Formula	Space group	System	experiment	Functional	Result
titanium vanadium chromium nitride (TiVCr2N4)	Pmmm, #47	-	-	DFT-r2SCAN	unit-cell parameter a 2.961 Å; cell parameter along the b axis 4.196 Å; length of lattice vector c 5.933 Å; density 5.831 g cm⁻³; ⟨d_NN⟩ 2.091 Å
Ti3NbMn4 intermetallic	Pmmm, #47	-	-	DFT-PBEsol	unit-cell parameter a 2.963 Å; cell parameter along the b axis 4.191 Å; length of lattice vector c 8.361 Å; density 7.298 g cm⁻³; ⟨d_NN⟩ 2.545 Å
Cd3S2Te	Cm	Imm2 order	-	DFT-HSE06	unit-cell parameter a 7.471 Å; cell parameter along the b axis 12.98 Å; length of lattice vector c 4.321 Å; density 5.141 g cm⁻³; ⟨d_NN⟩ 2.597 Å
Sn4S5Te3	P3m1, #156	uniaxially strained by -1% along [1-100]	-	r²SCAN+D3(BJ)	unit-cell parameter a 3.795 Å; length of lattice vector c 25.03 Å; density 5.376 g cm⁻³; ⟨d_NN⟩ 2.694 Å; min. Sn–1NN distance 2.594 Å; distance from tin to the furthest atom in its first coordination sphere 2.894 Å
lanthanum zirconium silver nitride (LaZrAgN)	Cmcm, #63	-	-	DFT-r2SCAN	unit-cell parameter a 3.514 Å; cell parameter along the b axis 19.65 Å; length of lattice vector c 4.552 Å; density 7.439 g cm⁻³; ⟨d_NN⟩ 2.509 Å
zinc gallium fluoride (ZnGaF5)	Immm, #71	uniaxially strained by +1.5% along [100]	-	DFT-HSE06	unit-cell parameter a 3.767 Å; cell parameter along the b axis 6.299 Å; length of lattice vector c 7.566 Å; density 4.256 g cm⁻³; ⟨d_NN⟩ 1.888 Å; min. F–1NN distance 1.884 Å
Zr2Mo2CN3	Imm2, #44	-	-	DFT-r2SCAN	unit-cell parameter a 3.021 Å; cell parameter along the b axis 11.53 Å; length of lattice vector c 5.252 Å; density 7.777 g cm⁻³; ⟨d_NN⟩ 2.192 Å; min. C–1NN distance 2.119 Å
C10HgMn2O10	P-1, #2	-	a = 6.325 Å (single crystal, single-crystal X-ray diffraction, on the paper's own axes)	r²SCAN+rVV10	unit-cell parameter a 6.093 Å; cell parameter along the b axis 6.116 Å; length of lattice vector c 9.247 Å; density 2.893 g cm⁻³; ⟨d_NN⟩ 1.267 Å